Calculated properties

A (001)-oriented film of silver chloride (AgCl) (approximately 11 Å thick, with Na on the outermost Ag sites) was studied in DFT-LDA, where its computed minimum direct energy gap equals 2.972 eV.

Within PBE+D3, a 2D sheet of CdGeI$_4$ in Pm, no. 6 (3 ML) is found to have a computed minimum direct energy gap of 2.330 eV.

The (010) surface of K2Au2GeSe4 in Fddd (14.0 Å film) was studied in DFT (PBE), where its computed minimum direct energy gap equals 1.487 eV.

As measured, bulk K2SiF6 (Fm-3m) has an optical gap of 9.6 eV (powder, 7.3 K, exciton peak in synchrotron VUV luminescence excitation spectrum). Within PBE0@PBE, the (110) face of cubic potassium hexafluorosilicate in Fm-3m, no. 225 (8.6 Å thick layer) is found to have a computed minimum direct energy gap of 9.655 eV.

silicon disulfide (SiS$_2$) in P2$_1$/c, no. 14 was studied in HSE06@PBE, where its computed minimum direct energy gap equals 4.130 eV.

Within HSE06 hybrid DFT, GaO$_3$Sc in P3m1, no. 156 is found to have a computed minimum direct energy gap of 3.323 eV.

Within PBE+D3, the (100) face of Ag$_2$AsKO$_4$ in I-42m, no. 121 (14.7 Å thick layer) is found to have a computed minimum direct energy gap of 0.517 eV.

Within HSE06@PBE, the (110) face of zinc-blende Si$_{0.5}$Ge$_{0.5}$ in F-43m, no. 216 (H-terminated 9.8 Å slab) is found to have a computed minimum direct energy gap of 1.679 eV.

An ultrathin sheet of aluminum chloride (AlCl3) in C2/m (thickness 1 layer) was studied in DFT-LDA, where its computed minimum direct energy gap equals 5.542 eV.

Experimentally, bulk SnO2 (P42/mnm) has a band gap of 3.6 eV (bulk). The (110) face of rutile tin dioxide in P4$_2$/mnm, no. 136 (13.5 Å thick layer) was studied in r2SCAN meta-GGA, where its computed minimum direct energy gap equals 1.433 eV.

When GaTe (P63/mmc) is measured, the smallest direct gap is 1.45 eV (film, optical transmission). A 2D sheet of gallium telluride (GaTe) in R3m, no. 160 (2 ML) was studied in HSE06@PBE, where its computed minimum direct energy gap equals 1.992 eV.

A (110)-oriented film of indium arsenide (InAs) (approximately 13 Å thick, with Sb on the outermost As sites) was studied in PBE0@PBE, where its computed minimum direct energy gap equals 1.276 eV.